With HSE06+D3, we obtain for 2H-tungsten(IV) selenide (temperature: 300) a largest principal value of the lattice thermal conductivity tensor at room temperature (HSE06, phonon BTE) of 63.20 W/(m·K), a directionally averaged lattice thermal conductivity κL of the isotopically pure crystal at room temperature from the HSE06 phonon BTE of 48.49 W/(m·K), a fraction of the scattering of heat-carrying phonons arising from four-phonon (4ph) processes in an HSE06 Boltzmann transport calculation at room temperature of 2.0 %, a phonon mean free path at which the normalized cumulative κL reaches 0.5 (BTE with HSE06, T = 300 K) of 158.0 nm, a κ_lat (a axis, 300 K, HSE06 BTE) of 63.20 W/(m·K) and a κ_lat along the b axis at room temperature from the phonon Boltzmann equation in HSE06 of 63.20 W/(m·K). Measurements on it find a thermal conductivity of 40 W/(m K) (in the basal plane, 295 K, time-domain thermoreflectance).
Calculations on tetragonal Mn2NaGe2 in I4/mmm, #139 with DFT (PBEsol) yield a ρel-ph (T = 300 K, lowest-resistivity direction) of 32.89 μΩ cm, a magnitude of the average transport spin polarization (electron–phonon scattering only) of 0.00 % and a highest spin polarisation of the phonon-limited conductivity along any direction of 0.00 %.
With HSE06 hybrid DFT, we obtain for Ga2Al7As9 in P63cm (carriers: electrons) an effective mass m* of electrons along the axis of smallest mass from the HSE06 hybrid functional of 0.29 m0, a HSE06 electron effective mass along the heaviest direction of 0.52 m0, an assured HSE06 electron DOS effective mass of 0.20 m0, a Nv*K* (electrons, HSE06) of 6.3, an assured electron complexity factor (HSE06) of 1.2 and a min[E_CB2(k) − E_CB1(k)] for k near the CBM (HSE06) of 0.00 eV.
Calculations on orthorhombic calcium pyroniobate in Pna2_1, #33 with a learned potential, harmonic, on a structure that the potential relaxed and DFT didn't yield a lowest Γ-point optical phonon frequency from a machine-learned potential (negative if imaginary) of 48 cm-1, a MLIP highest zone-center phonon frequency without the non-analytical correction of 948 cm-1, a lowest phonon frequency at cell-doubling wavevectors from a machine-learning potential (negative if imaginary) of 47 cm-1, a largest imaginary phonon frequency from a machine-learning potential (given as negative, 0 if none) of 0 cm-1, a highest phonon frequency from a machine-learned interatomic potential of 956 cm-1 and a ⟨ωph⟩ (ML potential) of 347 cm-1.
With HSE06 hybrid DFT, we obtain for rhombohedral Y3O3N in R-3m, #166 a computed direct band gap of 3.34 eV, a theoretical density of 4.99 g/cm3 and an energy relative to the most stable decomposition products of 134 meV per atom.
Calculations on CaO2 in C2/c with HSE06 hybrid DFT yield a computed direct band gap of 5.81 eV.
Calculations on r-boron monosulfide in R-3m, #166 with HSE06+D3 yield a net magnetic moment μ of 0.00 μ_B/atom.
With r2SCAN+rVV10, we obtain for rhombohedral Sn3Co4LaSb9 in R3, #146 (temperature: 300) a c-axis lattice thermal conductivity at room temperature from the Boltzmann transport equation with r2SCAN of 4.36 W/(m·K).